formula	symmetry	case	expt.	theory	remark	result
H2FePO5	C2/c	Mn substituting for Fe, 1 in 4	-	optPBE-vdW	not the ground state	calculated widest gap near the Fermi level 0.360 eV; calculated gap between filled and empty levels 0.360 eV
Cd2SeTe	I-42d, tetragonal	-	-	DD-RSH-CAM	-	calculated widest gap near the Fermi level 1.468 eV; calculated gap between filled and empty levels 1.468 eV
orthorhombic perovskite SZO	Pnma, orthorhombic	O-site P (site 2 of 2), 4.17% P	-	BEEF-vdW	-	calculated widest gap near the Fermi level 1.569 eV; calculated gap between filled and empty levels 0.646 eV
SiWO5	C2/c, monoclinic	Si-site Ge, 1 in 4	-	HISS	-	calculated widest gap near the Fermi level 4.697 eV; calculated gap between filled and empty levels 4.697 eV
Zn2PN3	Cmc21	Sb substituting for N (next to 1 P), 1 in 18	undoped Zn2PN3 (Cmc21): band gap = 3.7 eV (powder, diffuse reflectance)	DFT-LDA	-	calculated widest gap near the Fermi level 1.362 eV; calculated gap between filled and empty levels 1.362 eV
NaRhS2	R-3m	neutral S vacancy, 28-atom cell	-	DFT (PBEsol)	-	calculated widest gap near the Fermi level 0.762 eV; calculated gap between filled and empty levels 0.762 eV
titanite-type CaGe2O5	C2/c	Cd substituting for Ca, 16.7% Cd	-	DD-r2SCANH	-	calculated widest gap near the Fermi level 5.897 eV; calculated gap between filled and empty levels 5.897 eV
TaCl4 (tantalum tetrachloride)	C2/m, monoclinic	neutral vacancy on the Cl sublattice (site 1 of 3), 40-atom cell	-	evGW@r2SCAN	doubtful	calculated widest gap near the Fermi level 2.318 eV
rhombohedral potassium niobate	-	K-site La, 1 in 7	-	HSE06 hybrid DFT	-	calculated widest gap near the Fermi level 3.115 eV; calculated gap between filled and empty levels 0.000 eV
wurtzite beryllium oxide	-	Be-site Ag, 1 in 18	undoped BeO (wurtzite, P63mc): band gap = 10.6 eV	DD-PBE0	-	calculated widest gap near the Fermi level 6.072 eV; calculated gap between filled and empty levels 0.000 eV; net spin moment of the cell 1 μB; largest spin moment on one atom 0.358 μB
Hf2Zr3Se10	P-1, triclinic	Se-site S (site 3 of 5), 1 in 20	-	r2SCAN+D3(BJ)	-	calculated widest gap near the Fermi level 0.700 eV; calculated gap between filled and empty levels 0.700 eV
β-NiB4O7	-	-	-	HSE06 hybrid DFT	doubtful	calculated widest gap near the Fermi level 4.803 eV
Ba2LaTaO6	R-3	Pb substituting for Ta, 1 in 4	-	HSE06 hybrid DFT	-	calculated widest gap near the Fermi level 3.389 eV; calculated gap between filled and empty levels 0.000 eV; net spin moment of the cell 1 μB; largest spin moment on one atom 0.166 μB
LuSb2O4Cl	P4/mmm, tetragonal	O-site P, 1 in 16	-	HSE06 hybrid DFT	doubtful: the cells may differ in a second way, such as a distortion that only some of them made, so their differences needn't come from the stated change	calculated widest gap near the Fermi level 1.487 eV; calculated gap between filled and empty levels 1.487 eV
VSe	Cmcm	-	-	GW (G₀W₀@HSE06)	-	calculated widest gap near the Fermi level 2.660 eV; calculated gap between filled and empty levels 2.660 eV
AcAuAsH	P3m1, trigonal	-	-	HSE06 hybrid DFT	-	calculated widest gap near the Fermi level 0.492 eV; calculated gap between filled and empty levels 0.492 eV